DFT results

PET-OMat-S (machine-learned potential) run on Ti2Co3Al3 (space group P-4m2) finished: cell volume per atom = 13.3 Å^3/atom
DFT (LDA) run on bcc Ag finished: cell volume per atom = 16.3 Å^3/atom; vs measured: Ag (Fm-3m): volume 16.87 Å³/atom (diffraction)
DFT (PBE) run on ReO3-type WO3 finished: cell volume per atom = 13.8 Å^3/atom; vs measured: WO3 (P21/c): volume 13.24 Å³/atom (diffraction)
DFT (PBE) run on tetragonal Co2HfPt2 (space group I4/mmm, #139) finished: cell volume per atom = 15.8 Å^3/atom
DFT (PBE) run on rhombohedral ErTaP2Cl2 (space group R-3m, #166), at 6 GPa finished: cell volume per atom = 18.9 Å^3/atom
PET-OMAD-S (machine-learned potential) run on hexagonal Na2ZrWS4 (space group P-6m2, #187), +1.5% biaxial strain in the (11-20) plane finished: cell volume per atom = 18.5 Å^3/atom
DFT (PBEsol) run on Ga3AlO6 (space group R3), +2.4% uniaxial strain along [1-100] finished: cell volume per atom = 9.5 Å^3/atom
DFT (PBE) run on orthorhombic Ge2N2O (space group Imm2, #44) finished: cell volume per atom = 14.3 Å^3/atom; vs measured: Ge2N2O (Cmc21): volume 13.68 Å³/atom (diffraction)
PET-OMAD-S (machine-learned potential) run on trigonal LaAgOS (space group P3m1, #156), +3.6% uniaxial strain along [1-100] finished: cell volume per atom = 21.4 Å^3/atom; vs measured: unstrained LaAgOS (P4/nmm): volume 18.74 Å³/atom (diffraction)
DFT (PBE) run on rhombohedral Sc2AlGaO6 (space group R3, #146), -1.2% biaxial strain in the (0001) plane finished: cell volume per atom = 10.4 Å^3/atom
DFT (PBEsol) run on α-NiS finished: cell volume per atom = 12.8 Å^3/atom; vs measured: volume 13.60 Å³/atom (diffraction)
PET-OMat-S (machine-learned potential) run on orthorhombic AlCoPtNi (space group Pmmm, #47) finished: cell volume per atom = 12.6 Å^3/atom
DFT (r2SCAN) run on tetragonal Hf3TiCN3 (space group P4mm, #99) finished: cell volume per atom = 11.3 Å^3/atom
PET-OMat-S+D3(BJ) (machine-learned potential) run on wurtzite ZnO, +0.75% uniaxial strain along [11-20] finished: cell volume per atom = 12.2 Å^3/atom; vs measured: unstrained ZnO (P63mc): volume 11.80 Å³/atom (diffraction)
PBE+U run on orthorhombic EuEr2O4 (space group Pnma, #62) finished: cell volume per atom = 14.5 Å^3/atom
DFT (r2SCAN) run on Ag3VO4 (space group P-1) finished: cell volume per atom = 14.5 Å^3/atom; vs measured: Ag3VO4 (C2/c): volume 14.58 Å³/atom (100 K, diffraction)